Simulation summary

- As3 B2 In2 P1 (R3m, #160): LDA volume 19 Å^3/atom
- bismuth iron oxide (R3c, #161), +0.5% biaxial strain in the (0001) plane: PET-OMat-S (machine-learned potential) (remark: not the ground state) E_strain 0.568 meV/atom, ⟨σ_∥⟩ (tension positive) 1.410 GPa
- ordered Sc0.5Ga0.5N (P3m1, #156): PBE volume 13 Å^3/atom
- Au2 Ni1 Pd3 Sn2 (Pmm2, #25): SevenNet-0 (machine-learned potential) ΔH_f -0.3 eV atom⁻¹
- Al6 Co1 Pt3 (P3m1, #156), +2.4% biaxial strain in the (0001) plane: LDA calculated band gap E_g 0.0 eV
- Al3 Cu1 Ni2 (Pm, #6), -0.75% biaxial strain in the (100) plane: MACE-MPA-0 (machine-learned potential) volume 13 Å^3/atom
- lead metastannate (P4mm, #99): RPBE calculated direct band gap 2.348 eV [experiment: PbSnO3 (Fd-3m): band gap 2.8 eV (powder, UV-vis diffuse reflectance)]
- C1 O6 Si2 (C2, #5): HSE06 calculated band gap E_g 8.1 eV
- Hf3 O8 Sn1 (P-1, #2): MS2 (remark: doubtful: it includes the strain energy of another functional's geometry) ΔH_f -3.2 eV atom⁻¹
- CSi3 (P-4m2): PBE density of states within about 0.2 eV of the Fermi energy 0.139 states/eV per atom
- GeSi2C2Sn (Imm2), +1% uniaxial strain along [010], other dimensions held: optB88-vdW density of states within about 0.2 eV of the Fermi energy 0.269 states/eV per atom
- Hf5 N2 Sc2 Zr1 (Amm2, #38), -2.25% biaxial strain in the (100) plane: PBEsol volume 17 Å^3/atom
- SrAg2 (Imma), +2% biaxial strain in the (001) plane: SevenNet-l3i5 (machine-learned potential) volume 27 Å^3/atom [experiment: unstrained SrAg2 (Imma): volume 25.57 Å³/atom (diffraction)]
- Pt1 S4 Ta1 (P2/m, #10), at 2 GPa: PBE+D3(BJ) volume 18 Å^3/atom
- cubic BaZrO3 (Pm-3m), +3% biaxial strain in the (001) plane: AM05 volume 15 Å^3/atom [experiment: unstrained BaZrO3 (Pm-3m): volume 14.73 Å³/atom (diffraction)]
- wurtzite indium monophosphide, -1% biaxial strain in the (11-20) plane: PET-OMat-S+D3(BJ) (machine-learned potential) volume 25 Å^3/atom [experiment: unstrained InP (F-43m): volume 25.41 Å³/atom (diffraction)]
- ordered Ge0.5Si0.5O2 (C222_1, #20): MACE-MPA-0+D3(BJ) (machine-learned potential) ΔH_f -2.4 eV atom⁻¹
- θ-Al2O3 (C2/m), -1% uniaxial strain along [001]: PBEsol (remark: without LO-TO splitting) highest phonon wavenumber at q = 0 (without LO–TO splitting) 831 cm^-1 [experiment: unstrained Al2O3 (corundum, R-3c): highest zone-centre phonon 751 cm⁻¹ (ceramic, Raman backscattering)]
- S2 Se3 Sn8 Te3 (Pmm2, #25): SevenNet-0 (machine-learned potential) volume 30 Å^3/atom
- Ge3 Si2 Sn1 (P3m1, #156), -0.5% biaxial strain in the (0001) plane: PBEsol volume 23 Å^3/atom
- germanium(IV) selenide, 2D form: PBE+D3 lowest zone-centre optic mode frequency (negative when imaginary) 96.03 cm^-1
- tin(IV) oxide, 2D form: PBEsol calculated direct band gap 3.324 eV
- Al2 Bi1 La1 O6 (R32, #155), +1% biaxial strain in the (0001) plane: HSE06@PBE calculated direct band gap 3.943 eV
- Cu1 Fe1 O6 Zr2 (R3, #146): PBE (remark: doubtful: the gap is so narrow that the bands may be inverted) m_e* 3.32 mₑ